1. FeMgO2 in R-3m, #166, (11-20) facet, 4.4 Å film: DFT (PBEsol) mean nearest-neighbor separation 2.017 Å, vertical distance between the film's topmost and bottommost nuclei 2.896 Å, minimum nearest-neighbour distance 1.994 Å
2. Gd2O3 in R-3c, (0001) surface, 7.5 Å film: DFT (PBEsol) computed energy band gap 1.97 eV [measured: bulk Gd2O3 (Ia-3): band gap = 5.2 eV]
3. Li2TaNbO6 in R3, Zr substituting for Ta, 1 in 4: DFT (PBEsol) substitution energy 1.55 eV
4. MoWGe2Si2 in P4mm, #99, Mn replacing W, 1 in 4: DFT (PBEsol) N(E) within ~0.4 eV of EF 0.227 states/eV per atom, degree of spin polarisation around EF 7.96 %, cell spin magnetic moment 0.796 μB, maximum site-projected spin moment 0.945 μB
5. Si2CGe in Pmn21: DFT (PBEsol) (remark: doubtful) N(E) within ~0.4 eV of EF 0.117 states/eV per atom
6. MoSTe in Pm, #6, Bi replacing Te (site 2 of 4), 25% Bi: LAK N(E) within ~0.4 eV of EF 0.409 states/eV per atom
7. FeNi in R-3m, #166: DFT (PBEsol) average volume per atom 10.7 Å³/atom [measured: FeNi (P4/mmm): volume = 11.49 Å³/atom (diffraction)]
8. Ti3HfN4 in C2/m, #12, (010) facet, 7.7 Å film: DFT (PBE) E_vac − EF 3.16 eV
9. Cd2MgC3N6 in C2/m, #12, (010) facet, 15.5 Å film: HSE06@PBE E_vac − E_VBM 5.67 eV
10. open-framework silicon (Si24), neutral vacancy (site 1 of 3), 36-atom cell, from the pure elements: rSCAN (remark: doubtful: it includes the strain energy of another functional's geometry) defect formation enthalpy ΔHf 3.81 eV
11. AlCu2Au in Pmmm, #47: DFT (PBEsol) min. optical phonon freq. at Γ (imag. as negative) 113.4 cm⁻¹
12. Zr3GeO8 in I-42m, #121, Ta replacing Zr (4-fold site), 1 in 6: DFT (PBE) (remark: doubtful) maximum site-projected spin moment 0.512 μB
13. CuPt-ordered Ga2PAs, (11-20) facet, 3.9 Å film: DFT-LDA mean nearest-neighbor separation 2.300 Å, vertical distance between the film's topmost and bottommost nuclei 2.547 Å, minimum nearest-neighbour distance 2.265 Å
14. Ge3Si in C2/m, #12, P replacing Si, 1 in 12: DFT (r2SCAN) a-axis lattice constant 13.13 Å, lattice parameter b 3.991 Å, c lattice constant 6.857 Å, average nearest-neighbor distance at the 4-coordinate dopant site 2.403 Å, lattice volume change on a per-atom basis 0.235 %
15. Ga2Cd3O6 in Cm, #8, neutral vacant O site (site 2 of 6), 33-atom cell: PBE0 computed largest eigenvalue gap in the neighborhood of the Fermi level 2.217 eV, computed HOMO-LUMO gap 2.217 eV
16. C11b Al2Fe: DFT (PBE) E_f -0.37 eV/atom [measured: Al2Fe (P-1): formation enthalpy = -81.59 kJ/mol (298 K)]